Calculated properties

Compound & Symmetry & Case & Functional & Remark & Result & observed \\
\hline
ordered Mg0.25Zn0.75O & I-42m & +3% biaxial strain in the (001) plane, other dimensions held & SevenNet-l3i5 (machine-learned potential) & - & E_strain 17.42 meV per atom; half-trace of the in-plane stress tensor (compression negative) 7.059 GPa & - \\
AsSbSeTe2 & - & sheet & PBE & - & average nearest-neighbor distance ⟨dNN⟩ 2.877 Å; vertical distance between the top and bottom atoms 7.068 Å; a-axis length 4.103 Å; average distance from the As site to its 3 nearest neighbors 2.702 Å & - \\
SmOCl & P4/nmm & +0.8% biaxial strain in the (110) plane & HSE06 & - & maximum atom-resolved spin moment 4.888 μB & - \\
ZrGeO4 & P21/c & - & rigid-ion Morse (force field) & - & lowest optical-branch frequency at the BZ center (negative for an imaginary mode) 166.2 cm-1 & - \\
B2 CuZr & - & -0.5% uniaxial strain along [110] & EAM (force field) & - & mean atomic volume 16.7 Å3/atom & - \\
zinc blende SiC & - & - & optB88-vdW & without LO-TO splitting & ω_max(Γ) 779 cm-1 & highest zone-centre phonon = 797.5 cm⁻¹ (3C (zinc blende), 292 K, FTIR reflectance) \\
VNb2CN2 & P3m1 & - & PET-MAD-S 1.6 (machine-learned potential) & - & B0 266 GPa & - \\
In5AlN6 & P3m1 & - & GFN1-xTB (tight binding) & - & mean atomic volume 16.6 Å3/atom & - \\